{"formula": "tin dioxide (SnO2)", "sg": "#46", "xc": "GGA-PBEsol", "remark": "doubtful: it relaxed to a cell whose proportions differ from the given one's by over 8%; without LO-TO splitting", "highest zone-center phonon [cm-1]": 839, "lab value": "SnO2 (rutile, P42/mnm): highest zone-centre phonon = 782 cm⁻¹ (single crystal, B2g, Raman active)"}
{"formula": "Li2Mg2InGaO6", "sg": "C2", "xc": "GGA-PBEsol", "remark": "without LO-TO splitting", "highest zone-center phonon [cm-1]": 592}
{"formula": "NaAlSbH", "sg": "#186", "case": "on the lattice of NaAlAsH", "xc": "PET-OMat-S (machine-learned potential)", "remark": "without LO-TO splitting", "highest zone-center phonon [cm-1]": 1691}
{"formula": "ScIn3GaN5", "sg": "R3m", "xc": "GGA-PBEsol", "remark": "without LO-TO splitting", "highest zone-center phonon [cm-1]": 670}
{"formula": "MgMnNi2C", "sg": "P4/mmm", "xc": "r²SCAN", "remark": "not the ground state; doubtful; without LO-TO splitting", "highest zone-center phonon [cm-1]": 584}
{"formula": "dinickel silicide (Ni2Si)", "sg": "#189", "xc": "GGA-PBEsol", "remark": "without LO-TO splitting", "highest zone-center phonon [cm-1]": 405}
{"formula": "Sr2ScSbO6", "sg": "#148", "xc": "r²SCAN", "remark": "without LO-TO splitting", "highest zone-center phonon [cm-1]": 786}
{"formula": "KHI2", "sg": "#140", "case": "+3% biaxial strain in the (001) plane", "xc": "vdW-DF3-opt1", "remark": "without LO-TO splitting", "highest zone-center phonon [cm-1]": 800}
{"formula": "wurtzite indium antimonide", "case": "-4.5% biaxial strain in the (0001) plane, other dimensions held", "xc": "GGA-PBEsol", "remark": "without LO-TO splitting", "highest zone-center phonon [cm-1]": 196, "lab value": "unstrained InSb (zincblende, F-43m): highest zone-centre phonon = 179.6 cm⁻¹ (300 K, polarized micro-Raman)"}
{"formula": "Ni8Sn", "sg": "#139", "case": "+3% biaxial strain in the (001) plane", "xc": "r²SCAN", "remark": "without LO-TO splitting", "highest zone-center phonon [cm-1]": 258}
{"formula": "Ba2RuGaO6", "sg": "#225", "xc": "MACE-MPA-0 (machine-learned potential)", "remark": "not the ground state; without LO-TO splitting", "highest zone-center phonon [cm-1]": 663}
{"formula": "Ti6O", "sg": "P-31m", "case": "-2% uniaxial strain along [11-20]", "xc": "GFN1-xTB (tight binding)", "remark": "without LO-TO splitting", "highest zone-center phonon [cm-1]": 317}